Computed values

Task: estimate the PET-OMat-S (machine-learned potential) result for LaRuSi3 (Fmm2).
Answer: volume 18.3 Å³/atom

Task: estimate the r2SCAN result for IGZO (R3m) (-1% isotropic strain within the (0001) plane).
Answer: volume 11.6 Å³/atom

Q: What does MACE-MPA-0 (machine-learned potential) give for AlBGaInP4 (Pm)?
A: The volume is 19.8 Å³/atom.

Task: estimate the PET-MAD-S 1.6+D3(BJ) (machine-learned potential) result for Br3Cs2CuFr2 (Cmmm).
Answer: volume 47.3 Å³/atom

Q: What does PBEsol give for BaLaS2 (C2/m)?
A: The volume is 27.5 Å³/atom.

Q: What does BEEF-vdW give for silicon carbide (P3m1)?
A: The volume is 10.5 Å³/atom.
Experimentally, SiC (24-layer polytype, R3m) has a volume of 10.37 Å³/atom (diffraction).

Q: What does optB86b-vdW give for Co5MnPt2 (I4/mmm)?
A: The volume is 12.1 Å³/atom.

Q: What does HSE06 give for Au2PtTi (P4/mmm)?
A: The volume is 16.7 Å³/atom.

Task: estimate the r2SCAN result for Ta2Nb (I4/mmm).
Answer: volume 18.0 Å³/atom

Q: What does PBEsol give for Mo4Pt (R-3m)?
A: The volume is 15.3 Å³/atom.

Task: estimate the SevenNet-l3i5 (machine-learned potential) result for HfMgN2 (R-3m) (at p = 5 GPa).
Answer: volume 11.1 Å³/atom

Q: What does SCAN give for CsCl-type cesium auride?
A: The volume is 38.6 Å³/atom.
Measurements on it find a volume of 38.71 Å³/atom (diffraction).

Task: estimate the PBEsol result for Ca6TiO8 (Fm-3m).
Answer: volume 13.7 Å³/atom

Q: What does PBEsol give for Zr2Ir (I4/mmm)?
A: The volume is 18.7 Å³/atom.

Q: What does rev-vdW-DF2 give for C2Zr3 (P-3m1)?
A: The volume is 15.5 Å³/atom.

Task: estimate the PBEsol result for Al3Co5 (Im-3m).
Answer: volume 11.1 Å³/atom